Simulation summary

formula	space group	case	theory	remark	result	measured
TaNb3O8	#47	-1% biaxial strain in the (010) plane	DFT-PBE	-	lattice parameter along the a axis 2.886 Å; lattice parameter b 7.050 Å; lattice parameter c 6.955 Å; ρ 6.895 g/cc; mean NN distance 2.017 Å; minimum distance from O to its nearest neighbors 1.991 Å	-
Y3Sc2In3N8	#6	+1.5% uniaxial strain along [010]	DFT-PBE	-	calculated lowest direct bandgap 1.319 eV	-
SrMn2Sn2	Cmcm	-	DFT-PBE	-	magnetic moment per atom 0.00 μB per atom	-
Al2In2BiAs2Sb	Pmm2	-	DFT-PBE	-	volume per atom 30.4 Å³ per atom	-
α-SnO	P4/nmm	+1.6% biaxial strain in the (100) plane	PBE+D3(BJ)	-	ΔE vs. the undeformed cell 0.550 meV/atom; mean in-plane stress σ_∥ (positive = tensile) 0.458 GPa; electronic density of states near the Fermi level (within about 0.2 eV) 0.033 states/eV per atom	-
Ti3Co3GeSi2	P-6	-	MACE-MPA-0 (machine-learned potential)	-	elastic tensor component C44 117.0 GPa	-
CoCu	#194	+0.8% uniaxial strain along [1-100]	DFT-PBEsol	-	average lateral strain -0.251 %	-
YLuO3	#156	-1% biaxial strain in the (11-20) plane	HSE06@PBE	-	calculated band-gap energy 6.02 eV	-
ilmenite silver bismuthate	-	-0.8% biaxial strain in the (0001) plane	PET-OMAD-S (machine-learned potential)	-	volume per atom 14.4 Å³ per atom	unstrained AgBiO3 (R-3): volume = 14.81 Å³/atom (diffraction)
Cu2FeSnS4	Fmm2	-	WC	-	highest spin moment of any atom 3.190 μB	-
Tl3Al	#187	at 2 GPa	DFT (LDA)	doubtful	electronic density of states near the Fermi level (within about 0.2 eV) 0.329 states/eV per atom	-
PbBi2SnO6	#146	-	PW91	doubtful	conduction-band effective mass 0.80 mₑ	-